Simulation summary

Formula	Space group	Case	Method	Volume [Å³/atom]	measured
Fe4SiO5(PO4)F	I-4m2	-	r²SCAN+U	12	-
Pb2IrLu5	I4/mcm	-	r2SCAN meta-GGA	26	-
strontium hafnium oxide	Im-3	-	r2SCAN meta-GGA	14	-
cubic FeCsO2	-	-	r2SCAN meta-GGA	19	-
CeNb6Ru3	C2/m	-	r2SCAN meta-GGA	17	-
ZrCs4Se4	P-421c	-	DFT (PBE)	45	-
PdRhZr2	P4/mmm	-	r2SCAN meta-GGA	18	-
Ni3Mn2TiSb3	Imm2	-	r²SCAN+rVV10	17	-
molybdenum(IV) fluoride	Fddd	no spin	r²SCAN+rVV10	11	-
TiRh2Be	P4/mmm	-	r2SCAN meta-GGA	13	-
defect chalcopyrite Al2HgS4	-	-	r2SCAN meta-GGA	23	volume 22.07 Å³/atom (diffraction)
Ca2ZnWO6	P21/c	-	r2SCAN meta-GGA	12	-
HgIn2S4	Fd-3m	-	r2SCAN meta-GGA	23	volume 22.57 Å³/atom (diffraction)
Cr3CsSb5	Amm2	-	r2SCAN meta-GGA	29	-
Al2LiSbO6	R3	-	r2SCAN meta-GGA	10	-
SnAgPd2	Fm-3m	-	r2SCAN meta-GGA	17	-
IrLaGe3	I4mm	-	DFT (PBE)	20	-
RbSbAsF7	P1	-	r²SCAN+D3	17	-
Sn2AlNaS6	Fdd2	-	r2SCAN meta-GGA	27	-
Tl2LiCl3	Cmcm	-	r²SCAN+rVV10	26	-
VCo3B2	P6/mmm	-	DFT (PBE)	10	-
Ag2NaSbS3	Cc	-	r²SCAN+rVV10	23	-
LiBeP	P63mc	-	r2SCAN meta-GGA	12	LiBeP (P4/nmm): volume 13.15 Å³/atom (diffraction)
InMg3NaTe5	P3m1	-	r²SCAN+rVV10	32	-
KScW2O8	P-3m1	-	r2SCAN meta-GGA	17	-
BeTa4Si	P4/nbm	-	DFT (PBE)	16	-
hafnium zirconate	P21	-	r2SCAN meta-GGA	11	-
beryllium carbonate	Aem2	-	r²SCAN0	10	-
ThBaI6	C2	-	r2SCAN meta-GGA	54	-
RuNpB4	Pbam	-	r2SCAN meta-GGA	10	-
MoWTiB6	R3m	-	r2SCAN meta-GGA	9	-
V2CrLi3O6	C2/m	-	r²SCAN+U	9	-